Task: estimate the WC result for a 2D sheet of ordered Zr₀.₅Ti₀.₅Se₁.₅Te₀.₅ (remark: doubtful).
Answer: WF 5.1 eV

Q: What does DFT-PBE give for V₄Ru₃Cu₉ in P-6m2, hexagonal?
A: The cell length a is 5.362 Å and the length of lattice vector c is 8.413 Å.

Task: estimate the PET-MAD-S 1.6+D3(BJ) (machine-learned potential) result for ordered Na₀.₇₅Li₀.₂₅S in P-3m1, trigonal (-2.4% biaxial strain in the (0001) plane).
Answer: mean atomic volume 19 Å³ per atom

Task: estimate the rSCAN result for HfTaPtZn in P4mm, tetragonal.
Answer: computed E_g 0.0 eV

Task: estimate the DFT-PBEsol result for CdZnO2 in P3m1 (+2.4% biaxial strain in the (0001) plane, other dimensions held) (remark: without LO-TO splitting).
Answer: highest-frequency Γ mode without LO–TO splitting 499 cm^-1

Q: What does DFT-PBEsol give for MgTiO₃ in P4mm, tetragonal?
A: The formation enthalpy is -2.8 eV per atom.
In experiments on MgTiO3 (R-3), the formation enthalpy is -1570 kJ/mol (298 K, Kubaschewski's thermochemical tables).

Task: estimate the WC result for ordered Cd₀.₅Hg₀.₅S in R3m, rhombohedral (-0.5% uniaxial strain along [11-20]).
Answer: mean atomic volume 25 Å³ per atom

Q: What does rev-vdW-DF2 give for SrBrI in P3m1, trigonal?
A: The mean atomic volume is 41 Å³ per atom.

Task: estimate the PET-OMAD-S (machine-learned potential) result for B2 ScCu in Pm-3m.
Answer: mean atomic volume 17 Å³ per atom
As measured, it has a volume of 17.26 Å³/atom (diffraction).

Task: estimate the PET-OMat-S (machine-learned potential) result for Ti₃InN₄ in Pm-3m, cubic.
Answer: formation enthalpy -1.0 eV per atom

Q: What does PW91 give for orthorhombic PtGe?
A: The computed E_g is 0.0 eV.
When PtGe (Pnma) is measured, the band gap is 0 eV (a metal, no gap).

Q: What does DFT-PBEsol give for Mn4Co4CN in P4/mmm?
A: The total density of states (TDOS) at E_F is 1.153 states/eV per atom, the degree of spin polarisation around E_F is -23.94 % and the maximum atom-resolved spin moment is 1.965 μB.

Task: estimate the HSEsol result for EuSrAsI in R3m, rhombohedral (+6.75% shear strain between [1-100] and [0001]).
Answer: computed E_g 1.0 eV

Q: What does DFT-PBEsol give for InGaN2 in Cm?
A: The electron effective mass is 0.07 m_e.

Task: estimate the rev-vdW-DF2 result for 1T-ZrSe2 in P-3m1.
Answer: density 5.486 g cm⁻³, average nearest-neighbor distance 2.696 Å, cell length a 3.765 Å, length of lattice vector c 6.142 Å and ⟨d⟩ from the Zr site to its 6 NNs 2.696 Å
When ZrSe2 (P-3m1) is measured, the density is 5.48 g/cm³ (hexagonal) and a = 3.79, c = 6.18 Å (CdI2 type).

Q: What does DFT-PBE give for Co₈Ni₅B₄ in Cmmm, orthorhombic?
A: The cell length a is 7.721 Å, the b-axis lattice constant is 14.81 Å and the length of lattice vector c is 2.833 Å.

Task: estimate the DFT-PBE result for cubic ScF₃.
Answer: computed E_g (direct) 6.604 eV

Task: estimate the PBE+D3(BJ) result for GaTe in R3m.
Answer: mean atomic volume 30 Å³ per atom
As measured, GaTe (C2/m) has a volume of 29.94 Å³/atom (diffraction).

Q: What does DFT-PBEsol give for ordered Sn₀.₅Ge₀.₂₅Si₀.₂₅O₂ in C2, monoclinic (remark: doubtful: it includes the strain energy of another functional's geometry)?
A: The formation enthalpy is -1.8 eV per atom.

Q: What does DFT-PBE give for β-Sn in I4₁/amd, tetragonal?
A: The mean atomic volume is 28 Å³ per atom.
When Sn (I41/amd) is measured, the volume is 27.05 Å³/atom (diffraction).

Q: What does DFT-PBEsol give for InGaAlP₃ in P3m1, trigonal?
A: The mean atomic volume is 22 Å³ per atom.

Task: estimate the DFT-PBEsol result for B1 ZnO (+1% biaxial strain in the (001) plane, other dimensions held).
Answer: strain energy 2.154 meV per atom and mean in-plane stress σ_∥ (positive = tensile) 3.814 GPa

Q: What does DFT (LDA) give for cuprite Cu₂O?
A: The computed E_g is 0.7 eV.
Experimentally, it has a band gap of 2.1 eV (cuprite).

Task: estimate the DFT-PBE result for FePt in R-3m (spins alternating (0001) planes).
Answer: DOS within ~0.4 eV of E_F 0.968 states/eV per atom and maximum atom-resolved spin moment 2.949 μB
In experiments on FePt (chemically ordered), the ordered moment is 2.8 μB (for Fe, neutron diffraction).

Q: What does DFT-r2SCAN give for Fe₂PdMn in P3m1, trigonal (+1% biaxial strain in the (0001) plane) (remark: not the ground state)?
A: The magnetic moment per atom is 2.4 μB/atom.

Task: estimate the non-SCC DFTB (tight binding) result for 21R-SiC (+4.5% uniaxial strain along [0001]).
Answer: mean atomic volume 11 Å³ per atom
Experiment gives unstrained SiC (P3m1) a volume of 10.34 Å³/atom (diffraction).

Q: What does DFT-PBE give for TiFeO3 in R3c (+1% biaxial strain in the (0001) plane, other dimensions held)?
A: The average nearest-neighbor distance is 1.946 Å, the shortest Ti–neighbor distance in the first coordination shell is 1.913 Å and the longest center-to-vertex distance in the Ti coordination polyhedron is 2.145 Å.

Task: estimate the GLLB-SC result for orthorhombic CaBr₂ (-0.5% uniaxial strain along [010]).
Answer: electron effective mass 0.36 m_e

Q: What does DFT-r2SCAN give for BaIr₂B₂ in I4/mmm, tetragonal?
A: The DOS within ~0.2 eV of E_F is 0.234 states/eV per atom.

Task: estimate the DFT-HSE06 result for a 2D sheet of Mn₂PBiS₆.
Answer: magnetic moment per atom 0.8 μB/atom

Q: What does DFT-PBE give for ordered Sc₀.₅Ga₀.₅N in C2/m, monoclinic (+3% biaxial strain in the (001) plane, other dimensions held)?
A: The computed E_g (direct) is 1.098 eV.

Q: What does DFT-r2SCAN give for TaW4Mo3 in Cmmm (+2% uniaxial strain along [010], other dimensions held)?
A: The average nearest-neighbor distance is 2.737 Å, the shortest Mo–neighbor distance in the first coordination shell is 2.723 Å and the longest center-to-vertex distance in the Mo coordination polyhedron is 2.798 Å.